Calculated properties

Q: What does DD-r2SCANH with spin-orbit coupling give for Ag4In4(TeO4)(SeO4)7 (Cm)?
A: The calculated band gap E$_g$ is 4.20 eV.

Task: estimate the r2SCAN+rVV10 result for the (010) facet of La$_2$Ni$_2$Ag (Immm, orthorhombic) (no spin).
Answer: E$_{vac}$ − E$_F$ 3.57 eV

Task: estimate the r²SCAN result for NbN (P$\bar{6}$2m, hexagonal).
Answer: volume 11.5 Å³ per atom
In experiments on NbN (Fm-3m), the volume is 10.47 Å³/atom (diffraction).

Task: estimate the r²SCAN result for Ba$_3$Cu$_4$As$_4$ (C2/m, monoclinic).
Answer: volume 23.7 Å³ per atom

Task: estimate the r2SCAN+D4 result for 1T-TiSeS.
Answer: enthalpy of formation -1.42 eV per atom

Task: estimate the r²SCAN result for the (100) facet of SrAlSiN$_3$ (P2$_1$, monoclinic).
Answer: ionization potential 3.60 eV

Task: estimate the HSE06 result for CaFe2O4-type BaLa$_2$O$_4$.
Answer: calculated band gap E$_g$ 4.55 eV

Q: What does DD-RSH-CAM give for Ba$_3$In$_2$O$_6$ (I4/mmm, tetragonal) (against: water)?
A: The calculated fundamental gap at the DD-RSH-CAM level is 3.15 eV.
Measurements on it find a band gap of 2.8 eV (tetragonal, powder).

Task: estimate the r2SCAN+U result for Mn$_2$O(PO$_4$) (C2/c, monoclinic).
Answer: shear modulus G 64 GPa and Young's modulus E 166 GPa

Q: What does r²SCAN give for HgGa$_2$Te$_2$ (R$\bar{3}$m, rhombohedral)?
A: The m*$_{DOS}$,e is 0.52 m0, the m*$_{DOS}$,h is 0.46 m0, the averaged hole mass from the r2SCAN meta-GGA is 0.26 m0, the minimum CB to CB+1 separation ΔE$_{min}$ around the CBM is 0.62 eV, the lightest principal electron mass is 0.19 m0 and the effective electron mass m$_n$* in the direction of largest mass is 0.30 m0.

Task: estimate the r²SCAN result for the (061) facet of Hf$_3$Zr$_6$O (Cmc2$_1$, orthorhombic).
Answer: r2SCAN energy change on adsorption of H$_2$ without dissociation -0.55 eV

Q: What does r²SCAN give for In12RuV3O28 (Cm)?
A: The calculated density is 6.52 g/cm3, the ΔE vs. competing phases is 60 meV per atom and the cohesive energy E$_c$ is 4.83 eV per atom.

Task: estimate the rev-vdW-DF2 result for Bi$_2$In$_2$Te$_5$ (P$\bar{3}$m1, trigonal).
Answer: enthalpy of formation -0.25 eV per atom

Q: What does r²SCAN give for Ti$_2$B$_3$ (Cmcm, orthorhombic)?
A: The enthalpy of formation is -1.03 eV per atom.

Q: What does r²SCAN give for Fe$_2$VSi (Fm$\bar{3}$m, cubic)?
A: The enthalpy of formation is -0.37 eV per atom.

Task: estimate the r²SCAN result for the (001) surface of TiGeSb (P4/nmm).
Answer: E$_{ad}$ of H using r²SCAN -0.09 eV, E$_{ad}$ of N using r²SCAN -0.24 eV and E$_{ads}$(H) − E$_{ads}$(N) (r2SCAN) 0.145 eV